Simulation summary

* (100) Zr4NbN4 surface (I4/m), film 10.6 angstroms in thickness: HSEsol work function Φ 2.43 eV
* (100) IrCo surface (Pnma), film 9.1 angstroms in thickness: HISS (remark: doubtful: it includes the strain energy of another functional's geometry) surface energy per unit area 1.44 J m-2
* perovskite potassium tantalate: DFT (PBEsol) ΔE_f -2.76 eV atom⁻¹ [experiment: formation enthalpy -2.919 eV/atom (perovskite, powder, calorimetry)]
* (100) Rb2SiH5F surface (I4mm), film 5.7 angstroms in thickness: HLE17 electron affinity (EA) 1.74 eV
* Ni6SiS2 (I4mm), neutral Ni-on-Si antisite, 36-atom cell: DFT (r2SCAN) average outward breathing displacement of the defect's nearest neighbours 0.023 Å, greatest distance moved by any host atom 0.131 Å
* Na2Li2NpO5 (Cm), (010) surface, 9.0 Å film: DFT (r2SCAN) (remark: doubtful: it includes the strain energy of another functional's geometry) surface energy per unit area 0.58 J m-2
* (11-20) HgZnSeTe surface (P3m1), film 4.3 angstroms in thickness: HISS calculated smallest direct gap 2.973 eV
* TiTaSn4 (I4/mcm), vanadium incorporated on the tantalum sublattice, sublattice concentration 1/4: DFT (r2SCAN) substitutional energy -0.04 eV
* (100) SrRuFeGe2 surface (I-4m2), film 4.1 angstroms in thickness: PBEsol+DMFT largest screened d-shell local moment in the paramagnetic phase 2.430 Bohr magnetons, maximum equal-time d-shell moment 2.656 Bohr magnetons
* (001) LaIrAl2 surface (Cmcm), film 14.6 angstroms in thickness: DFT (r2SCAN) average nearest-neighbor distance ⟨d_NN⟩ 2.611 Å, z_max − z_min of the slab's atomic positions 13.44 Å, separation of the closest pair of atoms 2.457 Å
* (11-20) YLuO3 surface (R3c), film 11.4 angstroms in thickness: MS-PBEl (remark: doubtful: it includes the strain energy of another functional's geometry) surface energy per unit area 1.25 J m-2
* In4Ga3AlAs8 (Pm), neutral arsenic vacancy defect (site 7 of 8), pure-element reservoirs, 32-atom supercell: DFT (PBEsol) formation energy 2.50 eV
* FeIr4Zn, (110)-cut slab, ca. 8 Å thick: DFT (r2SCAN) (remark: not the ground state) net magnetic moment μ 0.58 μB/atom
* (100) WFePt2 surface (I4/mmm), film 5.7 angstroms in thickness: hybrid DFT (HSE06) density of states within about 0.2 eV of the Fermi energy 0.401 states/eV per atom, DOS spin polarization near E_F -20.86 %, maximum site-projected spin moment 3.521 Bohr magnetons
* Ba2Bi2O2Te3 (C2/m): DFT (r2SCAN) m_h* (harmonic average over directions) 0.338 m0
* (110) MgLa3Al2 surface (P4/mmm), film 7.9 angstroms in thickness: DFT (r2SCAN) work function Φ 3.14 eV
* Ti2TaNbRu2Al10 (I4/mmm): DFT (PBEsol) ΔE_f -0.31 eV atom⁻¹
* SrFe2PAs (I4mm), lead incorporated on the arsenic sublattice, sublattice concentration 1/5: r²SCAN+SOC substitutional energy 2.56 eV
* (100) BaAu2SnSb surface (I-4m2), film 4.7 angstroms in thickness: hybrid DFT (HSE06) (remark: doubtful: it includes the strain energy of another functional's geometry) surface energy per unit area 0.55 J m-2
* (110) Sc3Ru2Au surface (P4/mmm), film 9.2 angstroms in thickness: DFT (PBEsol) surface energy per unit area 1.87 J m-2
* TaS2 (R-3m), Pt substituting for Ta, 25% Pt: optB88-vdW density of states within about 0.4 eV of the Fermi energy 0.392 states/eV per atom
* WMoRu4Ir2 (Amm2), neutral antisite ruthenium on the iridium sublattice, pure-element reservoirs, 32-atom supercell: r²SCAN-L (remark: doubtful: it includes the strain energy of another functional's geometry) formation energy 0.53 eV
* Pt3S2Te4, sheet: hybrid DFT (HSE06) calculated band gap 0.87 eV
* Co3Ga (Fm-3m), palladium incorporated on the cobalt sublattice (next to 8 Co), sublattice concentration 1/24: DFT (PBEsol) substitutional energy 0.26 eV